{"formula": "Ba₂MnCrO₆", "sg": "C2/m, #12", "xc": "r2SCAN+U shifted to the HSE06 gap", "refractive index at 589 nm (nearly perpendicular to the bc plane)": 2.09, "refractive index at 589 nm (along b)": 2.16, "refractive index at 589 nm (at 8° from c)": 2.41}
{"formula": "Y4As2PS", "sg": "P2/m", "xc": "DFT-r2SCAN", "energy of formation [eV per atom]": -1.99}
{"formula": "SrAg₂Al", "sg": "P6₃/mmc, #194", "xc": "DFT-r2SCAN", "nearest neighbours (Ag–Al) [Å]": 2.69, "nearest neighbours (Sr–Ag) [Å]": 3.23}
{"formula": "LaScPd₂Zn₂", "sg": "P-3m1, #164", "xc": "DFT-r2SCAN", "absorption of a small sphere in water (400 to 700 nm) [μm²/μm³]": 24, "absorption of a small sphere in water (700 to 1350 nm) [μm²/μm³]": 4.8}
{"formula": "BaSr₂CdO₄", "sg": "Cmcm, #63", "xc": "DFT-r2SCAN", "electron mass (along c) [m_e]": 0.42, "electron mass (along a) [m_e]": 0.46, "electron mass (along b) [m_e]": 0.50}
{"formula": "C14H12N2O2", "sg": "P21/c", "xc": "r2SCAN+rVV10 shifted to the HSE06 gap", "onset of direct absorption at 1 per μm [eV]": 2.86, "theoretical onset above band gap [eV]": 0.03, "onset of direct absorption at 10 per μm [eV]": 2.93, "direct absorption at 589 nm [per μm]": 0.00, "efficiency of an ideal solar cell 0.5 μm thick by direct absorption [%]": 6.2}
{"formula": "NbMnSi", "sg": "P-62m", "xc": "DFT-r2SCAN", "unscreened plasma energy of free electrons [eV]": 1.84, "lowest plasmon [eV]": 20.40, "sunlight absorbed by an opaque piece [%]": 45, "daylight through a 10 nm film [%]": 23, "mean interband ε2 from 800 to 2500 nm": 39}
{"formula": "Na₃BiCd₂O₆", "sg": "C2/m, #12", "xc": "DFT-r2SCAN", "mean electron mass [electron masses]": 0.35}
{"formula": "CoGa₂IrO₈", "sg": "Cmmm, #65", "xc": "r2SCAN+U", "nearest neighbours (Co–O) [Å]": 1.82, "nearest neighbours (Ir–O) [Å]": 1.88, "nearest neighbours (Ga–O) [Å]": 1.92}
{"formula": "Ce₂PuI₆", "sg": "C2/m, #12", "xc": "r2SCAN+rVV10", "volume [Å³ per atom]": 40.2}
{"formula": "BaAg₂Sn₂", "sg": "I4/mmm, #139", "xc": "DFT-r2SCAN", "field gradient Vzz (Sn) [×10²¹ V/m²]": 9.18, "field gradient's asymmetry (Sn)": 0.00}
{"formula": "LiPt", "sg": "P-6m2, #187", "xc": "DFT-r2SCAN", "states at the Fermi level per eV per atom of its element (Pt 5d)": 0.36}
{"formula": "Rb₆Br₂Cl₃F", "sg": "C2/m, #12", "xc": "r2SCAN+rVV10", "electrons per atom (filled shells, Rb 4p)": 6.0, "band centre from the valence band top (filled shells, Rb 4p) [eV]": -8.57, "electrons per atom (filled shells, Br 4p)": 5.8, "band centre from the valence band top (filled shells, Br 4p) [eV]": -0.32, "electrons per atom (filled shells, Cl 3p)": 5.8, "band centre from the valence band top (filled shells, Cl 3p) [eV]": -0.66}
{"formula": "KAgZrF₆", "sg": "P312, #149", "xc": "r2SCAN shifted to the HSE06 gap", "onset of direct absorption at 1 per μm [eV]": 6.38, "theoretical onset above band gap [eV]": 0.96, "onset of direct absorption at 10 per μm [eV]": 6.80, "direct absorption at 589 nm [per μm]": 0.00, "efficiency of an ideal solar cell 0.5 μm thick by direct absorption [%]": 0.0}
{"formula": "(H3O)AsF6", "sg": "P-1", "xc": "r2SCAN+rVV10", "electrons per atom (filled shells, O 2p)": 4.9, "band centre from the valence band top (filled shells, O 2p) [eV]": -4.59, "electrons per atom (filled shells, F 2p)": 5.5, "band centre from the valence band top (filled shells, F 2p) [eV]": -1.73}
{"formula": "Er2FeSi2", "sg": "C2/m", "xc": "DFT-r2SCAN", "colour CIELAB (L*)": 74, "colour CIELAB (a*)": 2, "colour CIELAB (b*)": 3, "colour CIELAB (C*)": 4}
{"formula": "CaAg2Au4Sn", "sg": "R-3m", "xc": "DFT-r2SCAN", "permittivity at 633 nm (ε1)": -17, "permittivity at 633 nm (ε2)": 22}
{"formula": "Mg₂TiO₂(BO₃)", "sg": "Pbam, #55", "xc": "r2SCAN+U", "density [g/cm³]": 3.54}
{"formula": "WFe₁₄Si", "sg": "Cmmm, #65", "xc": "DFT-r2SCAN", "plasma frequency [eV]": 3.46, "rms Fermi velocity [×10⁵ m/s]": 3.02, "resistivity times mean free path [×10⁻¹⁶ Ω m²]": 14.5, "lowest plasma frequency [eV]": 2.58, "highest plasma frequency [eV]": 3.93, "resistivity times mean free path along best axis [×10⁻¹⁶ Ω m²]": 12.0}
{"formula": "Pt₄Ag₃", "sg": "Cm, #8", "xc": "DFT-r2SCAN", "interband ε2 (0.5 eV)": 109, "interband ε2 (0.75 eV)": 88, "interband ε2 (1 eV)": 73, "interband ε2 (1.25 eV)": 51, "interband ε2 (1.5 eV)": 36, "interband ε2 (2 eV)": 23}
{"formula": "Sb2S3", "sg": "R-3m", "experimental value": "Sb2S3 (orthorhombic stibnite, Pnma): band gap = 1.7 eV (single crystal, optical absorption)", "xc": "DFT-HSE06", "theoretical band gap [eV]": 0.78}
{"formula": "DyPt₂In", "sg": "P6₃/mmc, #194", "xc": "DFT-r2SCAN", "electrons per atom (filled shells, In 5p)": 2.1, "band centre from the Fermi level (filled shells, In 5p) [eV]": -3.55}
{"formula": "C₁₀H₁₀Cl₂N₆O", "sg": "P-1, #2", "xc": "r2SCAN+rVV10", "energy of formation [eV per atom]": -0.06}
{"formula": "SrRuIn₄", "sg": "Pmma, #51", "xc": "DFT-r2SCAN", "volume [Å³ per atom]": 24.4}